{"formula": "sodium lead oxide (Na2Pb2O5)", "sg": "P2_1/m", "xc": "DFT-r2SCAN", "formation energy from the elements [eV per atom]": -1.29}
{"formula": "potassium zinc bismuth arsenide (KZn4BiAs2)", "sg": "R-3m", "xc": "DFT-r2SCAN", "formation energy from the elements [eV per atom]": -0.27}
{"formula": "titanium vanadium oxide (TiVO4)", "sg": "Pmn2_1", "xc": "DFT-r2SCAN", "formation energy from the elements [eV per atom]": -2.96}
{"formula": "ScW4Al8 intermetallic", "sg": "I4/mmm", "xc": "DFT-r2SCAN", "formation energy from the elements [eV per atom]": -0.13}
{"formula": "barium aluminum thorium oxide (BaAl2ThO6)", "sg": "P4/mmm", "xc": "DFT-r2SCAN", "formation energy from the elements [eV per atom]": -3.50}
{"formula": "orthorhombic lead fluoride", "measured": "formation enthalpy = -664 kJ/mol (orthorhombic)", "xc": "DFT-r2SCAN", "formation energy from the elements [eV per atom]": -2.53}
{"formula": "B2 ScRh", "sg": "Pm-3m", "measured": "formation enthalpy = -189 kJ/mol (powder, direct synthesis calorimetry)", "xc": "DFT-r2SCAN", "formation energy from the elements [eV per atom]": -1.07}
{"formula": "Na4FeO2F3", "sg": "R-3m", "xc": "r2SCAN+U", "formation energy from the elements [eV per atom]": -2.46}